Simulation summary

When ordered Si0.125Ge0.875 in P-4m2 is calculated with r²SCAN, the elastic constant C33 is 131.6 GPa, the elastic constant C44 is 70.10 GPa, the Poisson's ratio (Hill average) is 0.196, the Vickers hardness (empirical estimate) is 8.718 GPa, the longitudinal speed of sound in a polycrystal is 5.544 km/s and the transverse speed of sound in a polycrystal is 3.410 km/s.
We ran MACE-MPA-0 (machine-learned potential) on Hf2TaCoSi4 in Pmm2 and found that its volume is 15.5 Å³ per atom.
We ran r²SCAN+D3(BJ) on C3H6O in P2_1/c (at 1.5 GPa) and found that its longest distance from O to its first shell of neighbours is 1.217 Å and its change in volume is -10.05 %.
When Sb4Se3 in R-3m ((0001)-plane biaxial strain: +1.5%) is calculated with PET-OMAD-S+D3(BJ) (machine-learned potential), the volume is 26.0 Å³ per atom.
We ran vdW-DF2 on TiTa5Al2 in P-4m2 and found that its volume is 18.3 Å³ per atom.
We ran MACE-MPA-0 (machine-learned potential) on Pt5Al3 in Cmmm and found that its shear modulus (Hill average) is 73.05 GPa, its Young's modulus (Hill average) is 196.7 GPa, its Poisson's ratio (Hill average) is 0.347, its longitudinal speed of sound in a polycrystal is 4.583 km/s, its transverse speed of sound in a polycrystal is 2.220 km/s and its elastic Debye temperature is 302.6 K.
When Si7C in Pm (at 10 GPa) is calculated with LDA, the density of states within about 0.2 eV of the Fermi level is 0.107 states/eV per atom.
Measurements on C24H16 (P21) find an optical gap of 2.21 eV (film, UV-vis absorption onset). We ran HISS on C24H16 in P2_1 (at 4 GPa) and found that its calculated smallest direct gap is 1.143 eV and its hole mass (harmonic mean over directions) is 1.530 m_e.